DFT results

Within PBE, AlBN₂ (No. 160) (remark: doubtful) is found to have a hole conductivity effective mass (directional harmonic mean) of 0.678 m0.

Experimentally, unstrained InP (F-43m) has a hole mass of 0.64 m_e (weighted average). ZB InP (under uniaxial strain of -1.2% in the [111] direction) was studied in PBE+D3(BJ), where its hole conductivity effective mass (directional harmonic mean) equals 0.125 m0.

Experiment gives BeO (P63mc) a shear modulus of 162 GPa (bromellite, 298 K), a Young's modulus of 310 GPa (wurtzite, ceramic, 298 K), a C11 of 460.6 GPa (single crystal, 300 K) and a C12 of 127 GPa (bromellite). wurtzite BeO was studied in PBEsol, where its hole conductivity effective mass (directional harmonic mean) equals 1.044 m0, its VRH shear modulus G equals 155.8 GPa, its VRH-averaged elastic modulus E equals 378.1 GPa, its elastic stiffness c11 equals 440.8 GPa and its elastic stiffness c12 equals 127.2 GPa.

MgIn₂S₄ (No. 227) was studied in MS2, where its hole conductivity effective mass (directional harmonic mean) equals 0.774 m0.

Within MS2, NaTlO₂ (No. 166) (pressurized to 1.5 GPa) is found to have a hole conductivity effective mass (directional harmonic mean) of 1.088 m0.

When unstrained CuCl (F-43m) is measured, the hole mass is 2.01 m_e (from emission band temperature shift, exciton-electron collision emission). Within LDA, CuCl (No. 216) (constrained to the CuBr lattice) is found to have a hole conductivity effective mass (directional harmonic mean) of 0.576 m0.

Within WC, rock-salt MgO (under biaxial strain of -3.6% in the (111) plane, other dimensions fixed) is found to have a hole conductivity effective mass (directional harmonic mean) of 0.863 m0, a strain energy per atom of 34.03 meV/atom and a mean in-plane stress σ∥ (positive = tensile) of -17.46 GPa.

B₆P (No. 166) (biaxial ε∥ = +1.2%, (0001) plane) was studied in WC, where its hole conductivity effective mass (directional harmonic mean) equals 0.706 m0, its strain energy per atom equals 4.079 meV/atom and its mean in-plane stress σ∥ (positive = tensile) equals 6.184 GPa.

Within r2SCAN, wurtzite AlN (under biaxial strain of +4.5% in the (0001) plane, other dimensions fixed) is found to have a hole conductivity effective mass (directional harmonic mean) of 0.640 m0, a strain energy per atom of 65.11 meV/atom and a mean in-plane stress σ∥ (positive = tensile) of 20.34 GPa.

CaMg2Sb2 (P-3m1) (at 3 GPa) was studied in GLLB-SC, where its hole conductivity effective mass (directional harmonic mean) equals 0.257 m0.

Tl₂SiF₆ (No. 225) was studied in PBEsol, where its hole conductivity effective mass (directional harmonic mean) equals 1.109 m0, its VRH shear modulus G equals 6.22 GPa, its VRH-averaged elastic modulus E equals 17.23 GPa, its elastic stiffness c11 equals 33.64 GPa and its elastic stiffness c12 equals 20.40 GPa.

Within PBE+D3(BJ), NaCl-type BaTe (biaxial ε∥ = -2%, (110) plane) is found to have a hole conductivity effective mass (directional harmonic mean) of 0.273 m0, a strain energy per atom of 7.124 meV/atom and a mean in-plane stress σ∥ (positive = tensile) of -1.385 GPa.

Within LDA, ZnSiN₂ (No. 156) (pressurized to 4.5 GPa) is found to have a hole conductivity effective mass (directional harmonic mean) of 0.722 m0.

K₅Na₃O₄ (No. 215) was studied in PBE (remark: doubtful), where its hole conductivity effective mass (directional harmonic mean) equals 5.552 m0.

Sr₂ZnN₂ (No. 139) (under biaxial strain of +2.25% in the (001) plane, other dimensions fixed) was studied in RPBE (remark: doubtful), where its hole conductivity effective mass (directional harmonic mean) equals 0.848 m0.

NaCl-type CaS was studied in LDA, where its hole conductivity effective mass (directional harmonic mean) equals 0.451 m0.

rock-salt CaSe (under uniaxial strain of +1.5% in the [001] direction) was studied in PBEsol, where its hole conductivity effective mass (directional harmonic mean) equals 0.380 m0, its VRH shear modulus G equals 33.98 GPa, its VRH-averaged elastic modulus E equals 83.06 GPa, its strain energy per atom equals 1.820 meV/atom and its uniaxial stress σ (positive in tension) equals 1.547 GPa.

BeZnS₂ (No. 156) was studied in MS2, where its hole conductivity effective mass (directional harmonic mean) equals 0.577 m0.

Within r2SCAN, MgZnSe₂ (No. 166) (remark: doubtful) is found to have a hole conductivity effective mass (directional harmonic mean) of 0.567 m0.

In₃GaP₄ (No. 215) was studied in LAK, where its hole conductivity effective mass (directional harmonic mean) equals 0.225 m0 and its ΔE_mix vs. F4̄3m InP and F4̄3m GaP equals 19.97 meV/atom.

In the lab, unstrained ZnO (P63mc) shows a hole mass of 0.59 m_e (overall value), a shear modulus of 45.6 GPa (polycrystal, 298 K) and a Young's modulus of 123.6 GPa (single crystal, 298 K). In the lab, unstrained ZnO (hexagonal, P63mc) shows a C12 of 117.7 GPa. In the lab, unstrained ZnO (wurtzite, P63mc) shows a C11 of 207 GPa (298 K). Within PBEsol, wurtzite ZnO (No. 186) (biaxial ε∥ = +2.4%, (0001) plane) is found to have a hole conductivity effective mass (directional harmonic mean) of 0.398 m0, a VRH shear modulus G of 40.80 GPa, a VRH-averaged elastic modulus E of 110.9 GPa, an elastic stiffness c11 of 196.2 GPa and an elastic stiffness c12 of 113.3 GPa.

B2AsSb (R3m) (+1.5% uniaxial strain along [0001]) was studied in r2SCAN, where its hole conductivity effective mass (directional harmonic mean) equals 0.213 m0, its strain energy per atom equals 3.086 meV/atom and its uniaxial stress σ (positive in tension) equals 4.152 GPa.

Experiment gives unstrained ZnTe (zincblende, F-43m) a hole mass of 0.6 m_e. Within PBE+D3, ZnTe (No. 216) (+3% [111] uniaxial strain, lateral dimensions fixed) is found to have a hole conductivity effective mass (directional harmonic mean) of 0.182 m0, a strain energy per atom of 6.690 meV/atom and a uniaxial stress σ (positive in tension) of 2.587 GPa.

B2PSb (R3m) (-3% uniaxial strain along [0001]) was studied in r2SCAN+D4, where its hole conductivity effective mass (directional harmonic mean) equals 0.238 m0, its strain energy per atom equals 14.11 meV/atom and its uniaxial stress σ (positive in tension) equals -10.33 GPa.

Within LDA, InAlN2 (Pmc21) (on the lattice of GaAlN2) is found to have a hole conductivity effective mass (directional harmonic mean) of 0.785 m0.

CaAl₂C₂ (No. 164) was studied in LDA, where its hole conductivity effective mass (directional harmonic mean) equals 0.486 m0.

wurtzite BP was studied in PBEsol, where its hole conductivity effective mass (directional harmonic mean) equals 0.363 m0.

rock-salt MgS (No. 225) (biaxial ε∥ = +2%, (001) plane) was studied in PBE, where its hole conductivity effective mass (directional harmonic mean) equals 0.492 m0.

Within PBE, w-BN (P63mc) is found to have a hole conductivity effective mass (directional harmonic mean) of 0.694 m0.

TiSnS4 (I-4) was studied in PBE, where its hole conductivity effective mass (directional harmonic mean) equals 1.065 m0.

Within r2SCAN, MgCN₂ (No. 166) (under biaxial strain of +2.4% in the (0001) plane, other dimensions fixed) is found to have a hole conductivity effective mass (directional harmonic mean) of 1.214 m0, a strain energy per atom of 6.962 meV/atom and a mean in-plane stress σ∥ (positive = tensile) of 4.462 GPa.

GaInN₂ (No. 160) was studied in revPBE+D3(BJ) (remark: doubtful: the gap is so narrow that the bands may be inverted), where its hole conductivity effective mass (directional harmonic mean) equals 0.092 m0.